Computed values

At the HSE06 level, monoclinic Lu2BiTe (C2/m, no. 12) shows a theoretical band gap of 0.0 eV. According to MS-B86bl, cubic VNi (Pm-3m, no. 221) has a theoretical band gap of 0.0 eV. At the HSE06+D3(BJ) level, LuBrI2 (P21/m) (+1.5% biaxial strain in the (010) plane) shows a theoretical band gap of 3.3 eV. At the HSE12s level, triclinic Cs3RbTlBr5 (P1, no. 1) shows a theoretical band gap of 4.8 eV. According to HSE06, hexagonal SiC (P-6m2, no. 187) (uniaxial strain ε = -1% along [11-20]) has a theoretical band gap of 2.6 eV. When unstrained SiC (4H, P63mc) is measured, the band gap is 3.2 eV (298 K). At the HSE06 level, foordite SnNb2O6 (uniaxial strain ε = -3.6% along [100]) shows a theoretical band gap of 2.5 eV. Measurements on unstrained SnNb2O6 (C2/c) find a band gap of 2.3 eV. At the HSE06 level, monoclinic WO3 (P2_1/c, no. 14) (uniaxial strain ε = +3% along [010]) (remark: doubtful: the cells may differ in a second way, such as a distortion that only some of them made, so their differences needn't come from the stated change) shows a theoretical band gap of 2.8 eV. Experiment gives WO3 (P21/c) a band gap of 2.7 eV (n-type). According to HSE06, rhombohedral MoSeTe (R3m, no. 160) ((0001) in-plane biaxial strain of +1.5%) has a theoretical band gap of 1.0 eV.